First-principles data

hexagonal HfZrNi<sub>6</sub> (space group #187) was studied in MACE-MPA-0 (machine-learned potential), where its mean atomic volume equals 13.1 Å^3/atom.
fcc copper (-0.8% uniaxial strain along [110]) was studied in GFN1-xTB (tight binding), where its mean atomic volume equals 14.0 Å^3/atom. When unstrained Cu (Fm-3m) is measured, the volume is 11.81 Å³/atom (diffraction).